DFT results

At the optB86b-vdW level, Sn2O3 (R-3) shows an E_f of -1.6 eV per atom.
According to PBEsol, Ta2NiAs (No. 11) has a calculated energy gap of 0.0 eV.
At the r2SCAN level, Li3LuI6 (C2) shows a density ρ of 4.69 g/cm³, a formation energy ΔEcp relative to the most competing phases of 15 meV/atom and a cohesive energy per atom of 3.10 eV per atom.
At the r2SCAN level, chalcopyrite MgGeAs2 shows a density ρ of 4.16 g/cm³, a formation energy ΔEcp relative to the most competing phases of 7 meV/atom and a cohesive energy per atom of 3.19 eV per atom.
At the HSE06 level, Al2Te3 (No. 9) shows a calculated energy gap of 2.1 eV. As measured, Al2Te3 (phase not stated) has a band gap of 2.5 eV.
At the Boltzmann equation in r²SCAN level, BeAl2SiN4 (No. 31) (temperature: 300) shows a Tr(κL)/3 (r2SCAN, T = 300 K) of 91.2 W/mK, a minimum over directions of the lattice thermal conductivity κl at 300 K from r2SCAN Boltzmann transport of 79.72 W/mK, a max-to-min anisotropy ratio of the phonon thermal conductivity at 300 K from r²SCAN BTE calculations of 1.22, a mean relative phonon linewidth at 300 K (r2SCAN) of 0.3 % and a relative coherence contribution to the lattice thermal conductivity at 300 K (BTE, r2SCAN) of 0.26 %.
At the r2SCAN level, shandite Rh3Sn2S2 (No. 166) (spin polarization neglected) shows an E_f of -0.5 eV per atom.
According to HSE06, Ba6AgO2 (C2/c) has a calculated energy gap of 0.0 eV.
According to RPBE against the same mixture relaxed again, CdInAsS (No. 160) (compare: mixture) has an E_RPBE(compound) − E_RPBE(competing-phase mixture) of 17 meV/atom.
According to r2SCAN, HfZr3N4 (No. 221) has a magnetic moment per atom of 0.0 μB per atom.
According to r2SCAN, Ba3Pb2BiO9 (No. 2) has a volume of 16 Å³ per atom.
At the r2SCAN level, α-GaAsO4 (No. 152) shows a lattice thermal conductivity along the a axis at 300 K from the Boltzmann transport equation with r2SCAN of 3.30 W/mK, a component of the lattice thermal conductivity tensor along b at 300 K (DFT-r2SCAN, BTE) of 3.30 W/mK, a c-axis phonon thermal conductivity κph at T = 300 K (Boltzmann transport equation, r²SCAN meta-GGA) of 5.79 W/mK, a phonon MFP at 50% of cumulative κL at 300 K from the Boltzmann transport equation with r2SCAN of 33.4 nm, an isotopically pure average lattice thermal conductivity at 300 K (r2SCAN, BTE) of 4.14 W/mK and a Γ_4ph/Γ_total of heat-carrying phonons at 300 K (r2SCAN, BTE) of 28.0 %.
At the r²SCAN+rVV10 level, Nd4As3Te (No. 65) shows an E_f of -1.8 eV per atom.
According to r2SCAN, TiMnFe4 (No. 156) has an E_f of 0.0 eV per atom.
At the HSE06 level, Na2Ga2GeS6 (No. 43) shows a calculated Eg (direct) of 3.90 eV. As measured, it has a band gap of 3.1 eV.
At the r²SCAN+U level, Cr5O12 (Pbcn) shows a lowest zone-center optical phonon frequency of 83 cm⁻¹.
According to r2SCAN, a (103)-oriented surface of Y2CoIn8 (No. 123) has a WF of 3.9 eV.
At the r2SCAN level, CoPtF6 (R-3) shows a modulus of rigidity (G) of 28 GPa and a Young's modulus E of 70 GPa.
At the r2SCAN level, Cu2ZnGeTe2S2 (No. 5) shows a volume of 23 Å³ per atom.
According to r²SCAN+rVV10, a (310)-oriented surface of In3Se4 (No. 227) has a surface energy σ of 0.3 J/m².
At the Boltzmann transport with scattering in proportion to the density of states (r²SCAN's bands fitted to HSE06's, with spin-orbit coupling) level, Bi4Te3Se3 (No. 160) (temperature: 600, bands: hse06) shows a S (undoped, T = 600 K, τ⁻¹ ∝ DOS) of -53 μV/K.
According to MPB, on r²SCAN with the gap of HSE06, orthorhombic CaZrO3 has a shortest anomalous-dispersion wavelength λ_min of a waveguide of 589 nm.
At the r2SCAN level, Nd3ThN4 (No. 65) shows a density ρ of 8.72 g/cm³, a formation energy ΔEcp relative to the most competing phases of 4 meV/atom and a density of states at the Fermi level of 0.18 per eV per atom.
At the r²SCAN+rVV10 level, a (100)-oriented surface of LaCu2In2 (No. 12) shows a surface energy σ of 1.2 J/m².
At the the Boltzmann equation for a metal (on r²SCAN's electron-phonon coupling, with PBEsol's spin-orbit correction) level, Si2Te3 (No. 162) shows an electron MFP at 300 K (r²SCAN, incl. SOC correction if any) of 5.8 nm, a ρph(300 K) from r2SCAN with any SOC correction of 152.61 μΩ cm, an electrical resistivity of a square nanowire 8 nm wide at 300 K (r2SCAN, with any SOC correction) of 169.9 μΩ cm, an electron transport relaxation time τtr at 300 K (Drude model, r2SCAN, incl. any SOC correction) of 6.4 fs, a maximum-to-minimum directional resistivity ratio from r2SCAN with any spin-orbit coupling correction of 3.25 and a phonon-limited resistivity at 300 K along the most conductive direction (r2SCAN, with any spin-orbit correction) of 117.39 μΩ cm.
According to r²SCAN+rVV10, BaPb3Te4 (No. 166) has a minimum directional electron effective mass of 0.19 m₀, a heaviest principal electron mass of 1.83 m₀, a vertical energy gap from the conduction band edge to the next band up of 0.47 eV, a minimum interband spacing to the next-higher band over near-edge electron states of 0.40 eV, an energy of the lowest opposite-spin conduction state above the conduction band minimum of 0.00 eV and a hole effective mass in the lightest direction of 0.34 m₀.
At the Boltzmann equation in r²SCAN level, KInTe2 (No. 140) shows a relative coherence contribution to the lattice thermal conductivity at 300 K (BTE, r2SCAN) of 4.76 %, a max-to-min anisotropy ratio of the phonon thermal conductivity at 300 K from r²SCAN BTE calculations of 3.48, a minimum over directions of the lattice thermal conductivity κl at 300 K from r2SCAN Boltzmann transport of 0.75 W/mK, an average frequency-normalised phonon linewidth at 300 K (Boltzmann transport, r2SCAN) of 2.88 % and a Tr(κL)/3 (r2SCAN, T = 300 K) of 1.36 W/mK.
At the phonons at Γ and the response to a field (r²SCAN+rVV10) level, ottemannite Sn2S3 (temperature: 600, carriers: electrons, doping: 19) shows an εs (AMSET input) of 19.0 and a polar phonon effective energy ħω_eff of 25 meV.
At the r2SCAN level, InGaN2 (I-42d) shows a density ρ of 6.62 g/cm³, a formation energy ΔEcp relative to the most competing phases of 33 meV/atom and a cohesive energy per atom of 4.05 eV per atom.
According to r2SCAN, CoPdP (No. 129) has a phonon-limited resistivity along the most conductive direction at 300 K of 21.83 μΩ cm.
At the harmonic phonons in HSE06 (as a correction to r²SCAN's) level, Ca2CdZnS4 (No. 121) shows an average phonon frequency (HSE06) of 187 cm⁻¹, a vibrational zero-point energy (ZPE) with the HSE06 hybrid functional of 34.8 meV/atom, a minimum phonon frequency over cell-doubling q-points from HSE06 (negative values denote imaginary frequencies) of 34 cm⁻¹, a maximum phonon frequency (HSE06) of 353 cm⁻¹ and a HSE06 rms displacement of Zn along one axis at 0 K of 0.05054 angstrom.
At the r2SCAN level, Y3Te4 (No. 65) shows a calculated energy gap of 0.0 eV.